Simulation summary

With PBEsol, we obtain for Ba6 O8 Sn1 in Fm-3m, No. 225 (under biaxial strain of +1.5% in the (001) plane) a computed Eg of 1.43 eV.

As measured, Ba2CaB6O12 (R-3) has an optical gap of 6.97 eV (single crystal, UV transmission cutoff). With vdW-DF-cx, we obtain for Ba2CaB6O12 in R-3 a computed Eg of 5.16 eV.

With PBEsol, we obtain for Al4 Co5 in I4/mmm, No. 139 (under biaxial strain of -1.5% in the (001) plane) a computed Eg of 0.00 eV.

With DD-r2SCANH, we obtain for Ge2 Hf1 N8 Si3 in Cc, No. 9 a computed Eg of 5.29 eV.

Calculations on Al3 As4 In3 P2 in P3m1, No. 156 with rSCAN yield a computed Eg of 1.03 eV.

Calculations on Sr2CaGa2As4 in C2/m (-2.4% biaxial strain in the (001) plane) with HSE06 yield a computed Eg of 0.46 eV.

Calculations on S4 Se4 Ti1 W3 in P3m1, No. 156 with HISS (remark: doubtful) yield a computed Eg of 0.36 eV.

With HSE06, we obtain for Pb4 Se2 Sn1 Te3 in Imm2, No. 44 a computed Eg of 0.74 eV.

With HSE06, we obtain for YMn3Ga9 in C2/m (+3% uniaxial strain along [001], other dimensions held) a computed Eg of 0.00 eV.

Calculations on Be2 S7 Zn5 in R3m, No. 160 (under biaxial strain of +3% in the (0001) plane) with GW (G0W0@r2SCAN) yield a computed Eg of 3.90 eV.

Calculations on Al1 Mg6 Sn1 in P4/mmm, No. 123 with HSE06 yield a computed Eg of 0.00 eV.

With HSE03, we obtain for Au1 Cl4 Na5 in C2/m, No. 12 a computed Eg of 3.10 eV.

Calculations on cubic KNbO3 (uniaxially strained by +1% along [001]) with PBEsol yield a computed Eg of 1.49 eV.

Calculations on ZnGaF5 in Immm (-1.5% uniaxial strain along [100]) with HSE06 yield a computed Eg of 6.45 eV.

Calculations on As3 Ga2 In4 Sb3 in P-4m2, No. 115 with GAM yield a computed Eg of 0.00 eV.

Calculations on Al5 As1 Ga1 N5 in P1, No. 1 (under biaxial strain of +2.4% in the (001) plane) with PBEsol yield a computed Eg of 0.61 eV.